Computed values

HSE06 predicts that an atomically thin sheet of Bi3SbTe6 (+1.5% in-plane biaxial strain) has a theoretical band gap E_g of 1.16 eV.
In the lab, GaTe0.5Se0.5 (alloy, monoclinic, C2/m) shows a band gap of 1.8 eV (nanostructure, photoluminescence). optB88-vdW gives Ga2TeSe [#8] a theoretical band gap E_g of 0.36 eV.
r2SCAN predicts that TiGe3O8 [#71] has a theoretical band gap E_g of 2.20 eV.
Measurements on unstrained LaCl3 (P63/m) find a band gap of 7.0 eV. HSE06@PBE predicts that hexagonal LaCl3 [P63/m] (-0.8% biaxial strain in the (0001) plane) has a theoretical band gap E_g of 6.76 eV.
revTPSS predicts that ScAlN2 [#164] (+5.4% shear, axes [1-100] and [0001]) has a theoretical band gap E_g of 0.17 eV.
HSE06 gives Sn5Cd3O8 [Cm] (on the lattice of Sn5Ge3O8) a theoretical band gap E_g of 0.00 eV.
PBE+D3(BJ) gives B2PSb [#156] a theoretical band gap E_g of 0.34 eV.
PBE predicts that HfZrTi2O8 [#21] (uniaxial strain ε = -1.5% along [010]) has a theoretical band gap E_g of 2.16 eV.
Measurements on CsCuCl3 (perovskite) find an optical gap of 2.2 eV (film, direct, UV-Vis Tauc plot). BLYP+D3 predicts that CsCuCl3 [#20] ((001) biaxial strain, ε = +0.5%) has a theoretical band gap E_g of 0.24 eV.
r²SCAN+rVV10 gives an atomically thin sheet of MoS2 (-1% in-plane biaxial strain) a theoretical band gap E_g of 0.00 eV.
PW91 predicts that ReTiS2Se2 [#156] has a theoretical band gap E_g of 0.00 eV.
PBEsol gives Pt2IrAg [C2/m] a theoretical band gap E_g of 0.00 eV.
Experimentally, AgCl (Fm-3m) at ambient pressure has a band gap of 3.2 eV (298 K). HSE06@PBE gives rock salt AgCl (under 2 GPa pressure) a theoretical band gap E_g of 2.34 eV.
LDA predicts that Mn2Sb [P4/nmm] (+4.5% shear strain between [001] and [110]) (remark: not the ground state) has a theoretical band gap E_g of 0.00 eV.
HSE06 gives CuPt-ordered In2PAs [R3m] a theoretical band gap E_g of 0.82 eV.
HSEsol predicts that TiSiO4 [#65] has a theoretical band gap E_g of 2.58 eV.
LAK gives CSiO4 [P-6m2] a theoretical band gap E_g of 5.53 eV.
PBE gives NaLaTiNbO6 [#216] a theoretical band gap E_g of 0.00 eV.
Experiment gives LaIrSi3 (I4mm) a band gap of 0 eV (a metal, no gap). LDA gives LaIrSi3 [#107] a theoretical band gap E_g of 0.00 eV.
As measured, Mo2S3Se (alloy, P63/mmc) has an optical gap of 1.79 eV (1 layer, photoluminescence). GFN1-xTB (tight binding) predicts that Mo2S3Se [#12] ((100) biaxial strain, ε = -0.8%) has a theoretical band gap E_g of 1.57 eV.
PBE0@PBE predicts that alpha-CsSO2F ((001) biaxial strain, ε = -3%) has a theoretical band gap E_g of 6.97 eV.
In the lab, ZnSnO3 (R-3) shows an optical gap of 3.7 eV (at an unstated temperature, by optical absorption). B3LYP predicts that ilmenite-type ZnSnO3 [R-3] has a theoretical band gap E_g of 3.56 eV.
r²SCAN+D3(BJ) predicts that Ge2SiN4 [#11] (+1.5% (001) biaxial strain, out-of-plane dimension fixed) has a theoretical band gap E_g of 3.07 eV.
GW (G0W0@LDA) predicts that Mg2SSe [P-4m2] (+1% biaxial strain in the (001) plane) has a theoretical band gap E_g of 4.09 eV.
rev-vdW-DF2 predicts that WMo3Te8 [#44] (+4.5% shear, axes [001] and [010]) has a theoretical band gap E_g of 0.72 eV.
Experimentally, Ag2CdGeS4 (orthorhombic, Pna2_1, Pna21) has a band gap of 2.32 eV. PBE0 predicts that Ag2CdGeS4 [Pmn21] has a theoretical band gap E_g of 2.51 eV.
r2SCAN predicts that Ga3AlN2As2 [#35] has a theoretical band gap E_g of 0.00 eV.
PBE0 predicts that wurtzite MgS [P63mc] has a theoretical band gap E_g of 5.13 eV.
optB88-vdW gives a sheet of Bi2Se3 a theoretical band gap E_g of 0.93 eV.
HSEsol gives Ba2SrSn3O9 [#123] a theoretical band gap E_g of 1.96 eV.
LDA (VWN) predicts that Eu2CdZn [P4/mmm] (at 1 GPa) has a theoretical band gap E_g of 0.00 eV.
LDA gives SnSTe [#11] (+3% (010) biaxial strain, out-of-plane dimension fixed) a theoretical band gap E_g of 0.00 eV.